Within r²SCAN, indium sulfide (In6S7) (P21/m, no. 11) is found to have a cell volume per atom of 23.4 A^3/atom. In the lab, In6S7 (P21/m) shows a volume of 22.86 Å³/atom (diffraction). BaZnAsH (P4/nmm, no. 129) was studied in r2SCAN+rVV10, where its bulk elastic modulus equals 48 GPa. Within r²SCAN, Li2Ca3N6 (P63/mcm) is found to have a shear modulus μ of 44 GPa and a Young's modulus of elasticity of 110 GPa. alumotantite (AlTaO4) was studied in HSE06, where its κ_lat (a axis, 300 K, HSE06 BTE) equals 13.85 W m⁻¹ K⁻¹, its lattice contribution to the thermal conductivity along b at 300 K (Boltzmann transport, HSE06 hybrid functional) equals 6.97 W m⁻¹ K⁻¹, its c-axis lattice thermal conductivity at 300 K from the Boltzmann transport equation with HSE06 equals 12.47 W m⁻¹ K⁻¹, its thermal-conductivity-weighted median phonon mean free path at 300 K from HSE06 BTE calculations equals 45.2 nm, its average lattice thermal conductivity without isotope scattering at 300 K from the Boltzmann transport equation using HSE06 equals 11.13 W m⁻¹ K⁻¹ and its HSE06-BTE ratio of four-phonon to total scattering for heat-conducting modes at T = 300 K equals 4.6 %. As measured, AlTaO4 (C2/m) has a thermal conductivity of 3.9 W/(m K) (polycrystal, 94.5% dense, 298 K, laser flash with DSC heat capacity). Within r²SCAN, potassium copper selenide (KCu4Se3) (P4/mmm, no. 123) is found to have a calculated energy band gap of 0.00 eV. Experimentally, it has a band gap of 0 eV (metallic, no gap). Within r²SCAN, titanium zinc nitride (Ti4ZnN2) (P63/mmc, no. 194) is found to have a formation energy per atom of -1.25 eV per atom. A (31-1)-oriented surface of Be2Sn2As3P (C2, no. 5) was studied in r²SCAN, where its surface energy σ equals 0.91 J/m^2. Tm3AsS2 (Immm, no. 71) was studied in r²SCAN, where its mass per unit volume equals 8.51 g/cm3, its ΔE vs. competing phases equals -2 meV/atom and its DOS at the Fermi level equals 0.35 per eV per atom. Within PBE0, Ti3GeO8 (P2/m, no. 10) is found to have a cell volume per atom of 10.1 A^3/atom. Within linear response in PBEsol, Sr2Pd4As3 (I-4m2) is found to have an electron-phonon interaction constant λ of 0.44. Within r²SCAN, the Mg-Cu compound MgCu2 (P63/mmc, no. 194) is found to have a total magnetic moment per atom of 0.00 μB per atom. Within r²SCAN, RuSb12O20 (I23) is found to have a total magnetic moment per atom of 0.00 μB per atom.